Formula	Symmetry	System	Functional	Remark	Ionization potential (IP) [eV]	experimental value
orthorhombic Ag2SiTe3	Cmc21, orthorhombic	(010) surface plane, 3.8 Å thick film	WC	-	5.21	-
tetragonal KHBr2	I4/mcm, tetragonal	(100) surface plane, 10.9 Å thick film	LDA	-	6.95	-
BiSF	-	O substituting for S in a sheet, 8.33% O	HSE06	doubtful	7.62	-
orthorhombic AgAlO2	Pna21, orthorhombic	(100) surface plane, 13.4 Å thick film	HISS+SOC	-	6.50	-
triclinic ordered In0.5Al0.5Se	P-1, triclinic	(010) surface plane, 15.1 Å thick film	r2SCAN	-	5.24	-
rhombohedral ZrS2	R-3m, rhombohedral	2D form, 5-layer stack	rVV10	-	6.46	ZrS2 (P-3m1): ionisation energy = 6.9 eV (single crystal, (001) face, photoemission threshold)
trigonal Y2ScN3	P-3m1, trigonal	(11-20) surface plane, 10.0 Å thick film	SOGGA	-	3.00	-
SrNiH6	R-3m	(11-20) surface, 7.0 Å film	r²SCAN+rVV10	-	5.69	-